First-principles data

ferropseudobrookite (FeO$_5$Ti$_2$); r2SCAN meta-GGA; lattice parameter along the a axis: 3.750 Å; cell length b: 9.712 Å; lattice parameter c: 10.08 Å [experiment: a = 3.756, b = 9.812, c = 10.093 Å (diffraction, on the paper's own axes)]
antiperovskite InNTi$_3$, substitutional Fe impurity at the In site, substitution level 1/8; r2SCAN meta-GGA; lattice parameter along the a axis: 4.170 Å; average distance from the impurity site to the 12 nearest atoms: 2.862 Å; volume change per atom: -0.830 %
AlCu$_2$InS$_4$ [I-42m], substitutional Zn impurity at the Cu site, substitution level 1/8; r2SCAN meta-GGA; lattice parameter along the a axis: 5.488 Å; lattice parameter c: 10.63 Å; average distance from the impurity site to the 4 nearest atoms: 2.348 Å; volume change per atom: 1.815 %
Al4PAs3 [Pmn21], Be substituting for Al (site 3 of 4), 1 in 16; r2SCAN meta-GGA; lattice parameter along the a axis: 3.956 Å; cell length b: 15.81 Å; lattice parameter c: 5.609 Å; average distance from the impurity site to the 4 nearest atoms: 2.267 Å; volume change per atom: -1.521 %